With r2SCAN, we obtain for Mg2ZnCo2O5 (space group #44) a formation energy of -1.88 eV/atom.
Calculations on ordered AlP0.2As0.8 (space group #119) with HSE06 yield a calculated band gap of 2.11 eV.
With HSE06, we obtain for In7PAs6 (space group #160) (at 2 gigapascals) a calculated smallest direct gap of 0.676 eV.
With r2SCAN+SOC, we obtain for WIr4Al3 (space group P4/mmm) a density of states within about 0.2 eV of the Fermi level of 0.222 states/eV per atom.
With HSEsol, we obtain for Ba3NiO4 (space group R-3c) (-1.2% uniaxial strain along [11-20]) a largest spin moment on one atom of 1.476 μB, an energy relative to the unstrained cell of 0.928 meV/atom and a uniaxial stress, positive in tension of -1.428 GPa.
Calculations on YZr2NbO8 (space group #82) with SevenNet-0+D3(BJ) (machine-learned potential) yield an elastic constant C11 of 286.9 GPa, an elastic constant C12 of 96.72 GPa, an elastic constant C13 of 89.47 GPa, an elastic constant C33 of 262.5 GPa and an elastic constant C44 of 23.92 GPa.
With rev-vdW-DF2, we obtain for RbZn5 (space group P6/mmm) a calculated band gap of 0.00 eV.
Calculations on Fr2AgScBr2Cl4 (space group I4/mmm) with r2SCAN+SOC yield a formation energy of -2.00 eV/atom.
With PBEsol+DMFT, we obtain for ZrPtCoAl (space group #216) (remark: not the ground state) a largest lasting moment of a d shell in the paramagnet of 1.405 μB and a largest instantaneous moment of a d shell of 1.733 μB.
With r2SCAN, we obtain for LaScSe2 (space group #160) (same cell size and shape as YScSe2) a resistivity from phonons at 300 K (in the basal plane) of 25.36 μΩ cm, a resistivity from phonons at 300 K (along c) of 49.91 μΩ cm, an electron-phonon coupling constant λ of 0.148 and an electrons' mean free path at 300 K of 12.65 nm.
Calculations on MgPt2Zn (space group P4/mmm) with PBEsol yield a resistivity times mean free path, ρλ (in the basal plane) of 14.21 10⁻¹⁶ Ω m², a resistivity times mean free path, ρλ (along c) of 9.644 10⁻¹⁶ Ω m², a Poisson's ratio (Hill average) of 0.314, a longitudinal speed of sound in a polycrystal of 4.381 km/s, a transverse speed of sound in a polycrystal of 2.280 km/s and an elastic Debye temperature of 311.3 K.
Calculations on Al4S4TeSe (space group #8) (biaxially strained by -4.5% in the (100) plane) with rVV10 yield an energy relative to the unstrained cell of 43.01 meV/atom and a mean in-plane stress, positive in tension of -6.755 GPa.
Calculations on RbNa2CuS2 (space group #139) with r2SCAN yield a lowest optical phonon at the zone centre (negative if imaginary) of 25.10 cm⁻¹.
Calculations on Nb3WSn2 (space group #38) with r2SCAN (remark: without LO-TO splitting) yield a highest zone-center phonon of 225 cm-1.
Calculations on Sc6O (space group #162) with SevenNet-l3i5 (machine-learned potential) (remark: without LO-TO splitting) yield a highest zone-center phonon of 443 cm-1.
With HSE06, we obtain for Cd2HgZnS4 (space group R3m) a calculated smallest direct gap of 1.623 eV.
With HSE06, we obtain for Ba3Mg3Sb2AsH3 (space group #146) a calculated band gap of 2.30 eV.
Calculations on Ra2YMoO6 (space group #225) (biaxially strained by +0.75% in the (001) plane) with r2SCAN yield a lowest optical phonon at the zone centre (negative if imaginary) of 85.93 cm⁻¹.
With MACE-MPA-0 (machine-learned potential), we obtain for Ba2PdPtGe6 (space group #38) (remark: without LO-TO splitting) a highest zone-center phonon of 198 cm-1.
With r2SCAN, we obtain for LaAlTa2O8 (space group Imm2) a calculated smallest direct gap of 3.624 eV.
Calculations on Pd7PtIn4 (space group P-1) with HSE06 yield a formation energy of -0.70 eV/atom.
With r2SCAN, we obtain for TiAgAl3 (space group #156) a resistivity times mean free path, ρλ (along c) of 8.504 10⁻¹⁶ Ω m².
Calculations on Rb2InBiI6 (space group #148) (biaxially strained by -2.4% in the (11-20) plane) with r2SCAN yield a calculated band gap of 1.11 eV.
With GW (G0W0 from HSE06), we obtain for CaCd2ZnO4 (space group Imma) a calculated band gap of 2.17 eV.
With PBEsol, we obtain for Sr4Zn (space group #139) a calculated band gap of 0.00 eV.
With HSE06, we obtain for PtCu2 (space group #225) a density of states within about 0.2 eV of the Fermi level of 0.263 states/eV per atom and a mean Fermi velocity of 4.119 10⁵ m/s.
Calculations on Pb6S5Te (space group #12) with r2SCAN (remark: doubtful) yield an electron effective mass of 0.17 m_e.
With PET-MAD-S 1.6 (machine-learned potential), we obtain for TaAlRu3 (space group #63) (remark: without LO-TO splitting) a highest zone-center phonon of 331 cm-1.
Calculations on rutile GeO2 (space group P42/mnm) (+0.8% uniaxial strain along [001]) with revPBE0 yield a calculated band gap of 4.38 eV. In experiments on unstrained GeO2 (rutile, P42/mnm), the band gap is 4.68 eV (10 K, optical absorption).
Calculations on Cd3Pb2STe4 (space group R3m) with HSE06 yield a formation energy of -0.44 eV/atom.
Calculations on BSiSbN4 (space group #146) with r2SCAN+rVV10 yield an electron effective mass of 0.61 m_e.
With HSE06, we obtain for GeSi2 (space group #74) (-1% uniaxial deformation along [010]) a calculated smallest direct gap of 1.545 eV.